Calculated properties

1. γ-gallium monoselenide in R3m, no. 160, two-dimensional structure, N = 2 layers: r²SCAN+D3(BJ) calculated minimum direct band gap 2.111 eV; vs measured: GaSe (R3m): band gap 3.5 eV (film, doped, 1 layer, 77 K, Scanning tunnelling spectroscopy)
2. SiGe in Pmma, (100) surface, 11.9 Å film, hydrogen-capped: HSE06@PBE calculated minimum direct band gap 1.641 eV
3. 3R-moly disulfide in R3m, no. 160, two-dimensional structure, N = 2 layers: DFT-LDA calculated minimum direct band gap 1.743 eV
4. low quartz (silicon(IV) oxide), (0001) face, 9.1 Å thick layer: r²SCAN+D4 calculated minimum direct band gap 4.383 eV; vs measured: bulk SiO2 (P42/mnm): optical gap 8.75 eV (single crystal, 290 K, optical absorption threshold)
5. GaP (gallium monophosphide), (110) face, 9.6 Å thick layer: HSE06@PBE calculated minimum direct band gap 2.376 eV; vs measured: bulk GaP (zincblende, F-43m): smallest direct gap 2.78 eV (300 K, at zone centre)
6. monoclinic ordered MoSe0.5Te1.5 in P21/m, no. 11, two-dimensional structure, N = 2 layers: HSEsol calculated minimum direct band gap 1.547 eV
7. AgTaS3 in Pnma, (001) surface, 12.3 Å film: HSE06@PBE calculated minimum direct band gap 1.425 eV
8. In5NP3As in Imm2, (010) surface, 4.1 Å film: HSE calculated minimum direct band gap 1.240 eV
9. SnSi3 in R3m, (11-20) surface, 10.2 Å film, hydrogen-capped: HSE calculated minimum direct band gap 1.629 eV
10. rhombohedral Zn2AsBr in R3m, no. 160: HSE calculated minimum direct band gap 0.282 eV
11. niningerite (magnesium monosulfide), (001) face, 12.9 Å thick layer: HSE06@PBE calculated minimum direct band gap 4.235 eV
12. TiO2-II in Pbcn: HSE calculated minimum direct band gap 4.177 eV; vs measured: TiO2 (anatase, I41/amd): smallest direct gap 3.98 eV (experiment quoted from earlier work)